Simulation summary

B3LYP gives kotoite-type magnesium orthoborate a V/N of 9.4 Å3/atom. Measurements on it find a volume of 9.29 Å³/atom (diffraction).

r2SCAN0 predicts that ClNbO8Pb2Se2 in P21 has a V/N of 16.6 Å3/atom. Experimentally, it has a volume of 16.40 Å³/atom (293 K, diffraction).

optB88-vdW gives P2S6Sn in R3 a V/N of 23.0 Å3/atom.

BEEF-vdW gives antimony trifluoride in Ama2 a V/N of 18.8 Å3/atom. Experiment gives SbF3 (Ama2) a volume of 16.76 Å³/atom (diffraction).

PBE0 gives Ag2Lu in I4/mmm a V/N of 20.6 Å3/atom.

HSE06+D3 predicts that Ba3Tb2P4S16 in Pbcn has a V/N of 23.8 Å3/atom. Experimentally, Ba3Tb2P4S16 (Pbcn) has a volume of 24.74 Å³/atom (293 K, diffraction).

revPBE+D3 gives rock salt potassium bromide a V/N of 36.2 Å3/atom. In the lab, KBr (Fm-3m) shows a volume of 35.69 Å³/atom (diffraction).

DFT (LDA) gives cubic sodium molybdate a V/N of 12.6 Å3/atom. Experiment gives it a volume of 13.50 Å³/atom (298 K, diffraction).

LAK gives Cu2O5S2Sc2Sr3 in I4/mmm a V/N of 15.8 Å3/atom. Experiment gives it a volume of 15.42 Å³/atom (diffraction).

DFT (LDA) predicts that alpha-aluminum hydride has a V/N of 7.8 Å3/atom. Measurements on AlH3 (Pnnm) find a volume of 9.52 Å³/atom (293 K, diffraction).

PBE0 gives CuGa3K2Se6 in C2/c a V/N of 26.7 Å3/atom. As measured, it has a volume of 26.18 Å³/atom (293 K, diffraction).

PBE0 gives NiSc in Pm-3m a V/N of 15.6 Å3/atom. Experiment gives it a volume of 15.94 Å³/atom (diffraction).